Within SevenNet-l3i5 (machine-learned potential), the neutral V(K) defect in monoclinic K₂RuO₂F₄ [C2/m] (relative to the pure elements, supercell of 36 atoms) is found to have a defect formation energy of 4.33 eV.
Ti substituting for Cr (next to 8 Au and 4 Cr) in Cr3Au5 [Cmmm] (1 in 12) was studied in PBEsol (remark: not the ground state), where its energy of substitution equals -1.89 eV.
Within MS-B86bl, the (001) surface of In3Se2S2 [C2/m] (19.9 Å film) is found to have a density of states N(E) averaged over approximately EF ± 0.2 eV of 0.204 states/eV per atom.
Within HSE06, a (100)-oriented surface of orthorhombic gadolinium indium oxide GdInO₃ [Pnma] (8.8 Å thin film) is found to have a computed Eg of 3.17 eV.
monoclinic tantalum niobium sulfide Ta₅NbS₈ [Pm] was studied in LDA, where its density of states N(E) averaged over approximately EF ± 0.4 eV equals 0.407 states/eV per atom.
Within r2SCAN, the Br(S) defect (site 1 of 3) in wurtzite-stannite Cu₂ZnSnS₄ (1-in-16 replacement) is found to have a unit-cell parameter a of 7.633 angstrom, a b lattice parameter of 6.688 angstrom, a c-axis length of 6.368 angstrom, an average of the 4 shortest interatomic distances from the doping site of 2.684 angstrom and a change in average atomic volume of 2.458 %.
Within r2SCAN, a (010)-oriented surface of monoclinic CoCu₄Al₅ intermetallic [C2/m] (6.0 Å thin film) is found to have an avg. NN distance rNN of 2.434 angstrom, a slab thickness between the outermost nuclei of 4.187 angstrom and a shortest interatomic distance of 2.363 angstrom.
The (10-11) surface of Ta3Nb4Co6 [R-3m] (4.2 Å film) was studied in r2SCAN (remark: doubtful: the cells may be in different spin or electronic states, so their differences needn't come from the stated change), where its surface energy equals 2.85 J m-2.
orthorhombic Y₃Cu₄SiGe₃ [Imm2] was studied in SevenNet-0 (machine-learned potential), where its E_form equals -0.66 eV per atom.
Within r²SCAN+D3(BJ)+SOC, a (110)-oriented surface of tetragonal Y₃Ru₂Au intermetallic [P4/mmm] (4.8 Å thin film) (remark: doubtful) is found to have a density of states N(E) averaged over approximately EF ± 0.2 eV of 0.628 states/eV per atom.
Within r²SCAN+D3(BJ), monoclinic H₂VO₃ [C2/c] is found to have a maximum atom-resolved spin moment of 0.802 μ_B.
The neutral V(Pt) defect in trigonal Hf₃Pt₂NiAl₃ intermetallic [P31m] (relative to the pure elements, supercell of 27 atoms) was studied in r2SCAN, where its defect formation energy equals 3.74 eV.
fluorite-type NiSi₂ was studied in rev-vdW-DF2, where its density of states N(E) averaged over approximately EF ± 0.4 eV equals 0.284 states/eV per atom.
Within mBJ, the S(O) defect (2-fold site) in rhombohedral In₆TeO₁₂ [R3̄] (doped with 8.33% sulfur) is found to have a computed largest energy gap near the Fermi level of 2.517 eV and a computed E_LUMO − E_HOMO of 2.517 eV.
Within HSEsol, a (010)-oriented surface of orthorhombic NbCoAl intermetallic [Pnma] (5.8 Å thin film) is found to have a density of states N(E) averaged over approximately EF ± 0.2 eV of 0.436 states/eV per atom.
Within PBEsol, a (001)-oriented surface of orthorhombic tantalum vanadium boride TaVB₃ [Cmcm] (6.1 Å thin film) is found to have a density of states N(E) averaged over approximately EF ± 0.2 eV of 0.408 states/eV per atom.
Within PBEsol, a (112̄0)-oriented surface of rhombohedral manganese mercury telluride MnHgTe₂ [R3̄m] (3.8 Å thin film) is found to have a maximum atom-resolved spin moment of 4.339 μ_B.
The neutral Fᵢ defect in tetragonal Ca₄GeSe₅ [I4] (30 atoms per supercell) was studied in LDA, where its computed largest energy gap near the Fermi level equals 1.639 eV and its computed E_LUMO − E_HOMO equals 0.000 eV.
Within r2SCAN, Ba2BiTaO6 [C2/m] is found to have a computed largest energy gap near the Fermi level of 2.843 eV and a computed E_LUMO − E_HOMO of 2.843 eV. Experiment gives Ba2BiTaO6 (R-3) a band gap of 3.2 eV (film, 40 nm, optical absorption).
Within PBEsol, the (100) surface of Co2NiAl5 [I4mm] (9.9 Å film) is found to have a density of states N(E) averaged over approximately EF ± 0.2 eV of 0.515 states/eV per atom.
The (110) surface of SrReO3 [C2/m] (15.6 Å film) was studied in HSE06, where its computed Eg equals 1.72 eV.
Within HSEsol, Si substituting for C in Nb8CN4 [P4/mmm] (1 in 4) is found to have a density of states N(E) averaged over approximately EF ± 0.4 eV of 0.505 states/eV per atom.
The neutral V(Zr) defect (site 2 of 2) in rhombohedral zirconium niobium nitride Zr₄NbN₅ [R3̄m] (30 atoms per supercell) was studied in PBEsol, where its density of states N(E) averaged over approximately EF ± 0.4 eV equals 0.315 states/eV per atom.
monoclinic RhPt₈Pd₂ intermetallic [C2/m] was studied in PET-OMAD-S (machine-learned potential), where its isotropic shear modulus μ (Hill approximation) equals 62.93 GPa, its modulus of elasticity (Hill average) equals 174.7 GPa, its polycrystalline Poisson's ratio ν (Hill average) equals 0.388, its vL (polycrystal) equals 4.234 km s⁻¹, its transverse elastic wave velocity in the polycrystal equals 1.810 km s⁻¹ and its θD from elastic constants equals 248.4 K.
Mg4SnGeO8 [Cm] was studied in MACE-MPA-0 (machine-learned potential), where its E_form equals -2.34 eV per atom.
double perovskite Sr2AlTaO6 [Fm-3m] was studied in r²SCANh, where its computed largest energy gap near the Fermi level equals 5.066 eV and its computed E_LUMO − E_HOMO equals 5.066 eV.
rhombohedral AgSn₂TeSe₃ [R3̄m] was studied in r2SCAN, where its unit-cell parameter a equals 8.251 angstrom and its c-axis length equals 20.01 angstrom.
Within r2SCAN, a neutral Hf vacancy in Hf4NbN4 [I4/m] (36-atom cell) is found to have an avg. 1NN radial relaxation around the defect (+ outward, − inward) of 0.070 angstrom and a maximum atomic displacement in the host lattice of 0.102 angstrom.
Within PBEsol, a (100)-oriented surface of tetragonal molybdenum boride MoB [I4₁/amd] (7.8 Å thin film) is found to have a WF of 4.47 eV.
The neutral V(Ir) defect in rhombohedral Hf₂IrAl₃ intermetallic [R3̄m] (relative to the pure elements, supercell of 24 atoms) was studied in OFR2, where its defect formation energy equals 3.58 eV.
The Gd(Nb) defect (8-fold site) in hexagonal niobium silicide Nb₅Si₃ [P6₃/mcm] (1-in-20 replacement) was studied in MACE-MPA-0 (machine-learned potential), where its energy of substitution equals 1.56 eV.
Within PBEsol+DMFT, Sc2Co3Cu2Au2 [Fmm2] is found to have a largest long-lived d-shell local moment in the paramagnetic state of 0.751 μ_B, a largest instantaneous d-shell magnetic moment of 1.546 μ_B and a quasiparticle mass enhancement of 2.285.